Calculations on monoclinic CN2Na2 [C2/m] with DFT (r2SCAN) yield a density of 2.24 g/cc, a signed distance to the hull of all other phases (positive above) of -161 meV atom⁻¹ and a cohesive energy of 4.45 eV atom⁻¹.
Calculations on tetragonal IOY [P4/nmm] with r2SCAN+D4 yield a density of 5.36 g/cc and a signed distance to the hull of all other phases (positive above) of -113 meV atom⁻¹.
With r2SCAN+rVV10, we obtain for tetragonal AsLi7Se2 [I4/mmm] a density of 2.86 g/cc, a signed distance to the hull of all other phases (positive above) of 29 meV atom⁻¹ and a cohesive energy of 3.13 eV atom⁻¹.
With DFT (PBE), we obtain for hexagonal Au5Ba7P7 [P-6m2] (no spin) an atomic volume of 28 Å^3/atom.
With derived from the RPA on formation and cohesion (on PBEsol's orbitals), we obtain for tetragonal CaNiSi3 [I4mm] a RPA formation energy per Ca atom of -2.04 eV.
With rev-vdW-DF2, we obtain for tetragonal ClKO4 [I41/a] an atomic volume of 15 Å^3/atom. Measurements on ClKO4 (Pnma) find a volume of 14.80 Å³/atom (120 K, diffraction).
Calculations on tetragonal BCoLa [P4/nmm] with r2SCAN+rVV10 yield an atomic volume of 18 Å^3/atom.
With DFT (PBE), we obtain for hexagonal PtSiY [P63/mmc] a density of 8.58 g/cc, a signed distance to the hull of all other phases (positive above) of 53 meV atom⁻¹, a cohesive energy of 5.92 eV atom⁻¹ and a density of states at the Fermi energy of 0.85 per eV per atom.
Calculations on monoclinic K2SiSn [C2/c] with DFT (r2SCAN) yield a formation energy per atom of -0.2 eV atom⁻¹.
With DFT (r2SCAN), we obtain for tetragonal Ag5Li2Ti3 [P4/nmm] a density of 6.72 g/cc, a signed distance to the hull of all other phases (positive above) of 33 meV atom⁻¹, a cohesive energy of 3.22 eV atom⁻¹ and a density of states at the Fermi energy of 0.34 per eV per atom.
With an optimally tuned hybrid (PBE-based), we obtain for tetragonal InNaSe2 [I4/mcm] a tuned short-range exact-exchange mixing parameter of 31.8 % and a spread of the Wannier function used for tuning of 2.26 Å².
Calculations on cubic AlFeHfMn [F-43m] with DFT (r2SCAN) yield an atomic volume of 15 Å^3/atom.